orthorhombic Cu$_2$ZnSiS$_4$, +0.75% strain applied along the [001] axis | DD-r2SCANH | calculated VBM–CBM gap: 2.78 eV; vs lab value: unstrained Cu2ZnSiS4 (orthorhombic, wurtzite-derived, Pmn21): band gap 3.04 eV
C2H6Cd (space group P21/c), at 2 GPa | optPBE-vdW | average volume per atom: 9.5 A^3/atom; vs lab value: C2H6Cd (P21/c) at ambient pressure: volume 11.16 Å³/atom (150 K, diffraction)
tetragonal Ti$_2$CrIr$_2$NiGa$_2$ (space group P$\bar{4}$m2) | LDA (VWN) | calculated VBM–CBM gap: 0.00 eV
rhombohedral Pt$_6$Al (space group R$\bar{3}$) | r²SCAN | density of states within about 0.2 eV of the Fermi energy: 0.774 states/eV per atom
orthorhombic SNF$_3$ (space group Pnma), under 2 GPa pressure | rev-vdW-DF2 | hole effective mass (harmonic mean over directions): 2.395 m_e
monoclinic GeClBr (space group C2/m), under 6 GPa pressure | GAM | hole effective mass (harmonic mean over directions): 0.808 m_e
FePt6Pd (space group I4/mmm) | r²SCAN | magnetization M: 0.00 Bohr magnetons per atom
In4GaSb2As3 (space group Cm) | HSE (remark: doubtful: it includes the strain energy of another functional's geometry) | heat of formation: -0.31 eV per atom